DFT results

Compound, Symmetry, Case, observed, Theory, Remark, Result
V4ZnC2P, "P-6m2, No. 187", -, -, PBEsol, -, single-crystal elastic constant C33 312.2 GPa; single-crystal elastic constant C44 146.0 GPa; polycrystalline Poisson's ratio ν (Hill average) 0.224; longitudinal wave speed cL in a polycrystal 7.865 km/s; polycrystalline shear wave velocity 4.691 km/s; θD from the mean sound velocity 690.3 K
SrSc2O4, Cmcm, -, -, HSE06, -, computed bandgap energy 4.5 eV
MgZn2In2O6, "R3m, No. 160", -, -, MACE-MPA-0 (machine-learned potential), without LO-TO splitting, highest optical phonon frequency at Γ 654 1/cm
RuNiCuAl3, Amm2, -, -, r2SCAN, -, unit cell dimension a 3.940 Å; unit-cell edge length b 3.969 Å; c lattice constant 9.999 Å; calculated density 6.462 g cm⁻³; average distance from each atom to its closest neighbor 2.455 Å
ordered AlSb0.5As0.5, "P4/mmm, No. 123", +1.2% [110] uniaxial strain, -, HSE06, without LO-TO splitting, highest optical phonon frequency at Γ 264 1/cm
TiZrGe, "Ima2, No. 46", -, -, MACE-MPA-0 (machine-learned potential), without LO-TO splitting, highest optical phonon frequency at Γ 212 1/cm
ZrNi2Sn, "Fm-3m, No. 225", -, volume = 15.45 Å³/atom (diffraction), PBEsol, -, volume per atom 15 Å³ per atom
Hf2Si, "I4/mcm, No. 140", +2% [110] uniaxial strain, -, rev-vdW-DF2, without LO-TO splitting, highest optical phonon frequency at Γ 340 1/cm
CsRbMg3SiAs4, P2, -, -, r2SCAN, -, total (electronic + ionic) dielectric constant 12
In2AlGaP2Sb2, "Cm, No. 8", "ε_biax = -2.4% in the (010) plane, all other strains zero", -, r2SCAN, -, E_strain 15.28 meV atom⁻¹; mean biaxial stress (tension positive) -3.946 GPa
PtV2Si2, "P4/mbm, No. 127", -, -, r2SCAN, -, calculated density 8.773 g cm⁻³; average distance from each atom to its closest neighbor 2.397 Å; unit cell dimension a 6.196 Å; c lattice constant 3.482 Å; V-site bond length averaged over the 13 nearest neighbours 2.783 Å
Sr2ZrPdO6, Fm-3m, -, -, LDA, -, total (electronic + ionic) dielectric constant 29
Cu2CdSiS2Te2, "C2, No. 5", -2% [001] uniaxial strain, -, PET-OMat-S (machine-learned potential), without LO-TO splitting, highest optical phonon frequency at Γ 443 1/cm
sodalite-type Mg4P6N12S, -, -, a = 8.286 Å (diffraction), r2SCAN, -, unit cell dimension a 8.285 Å; calculated density 2.822 g cm⁻³; average distance from each atom to its closest neighbor 1.742 Å
LiIrTe2, "P63/mmc, No. 194", -, -, r2SCAN, without LO-TO splitting, highest optical phonon frequency at Γ 255 1/cm
Ti3Cu4, I4/mmm, -, -, BLYP, -, magnetic moment per atom 0.1 Bohr magnetons per atom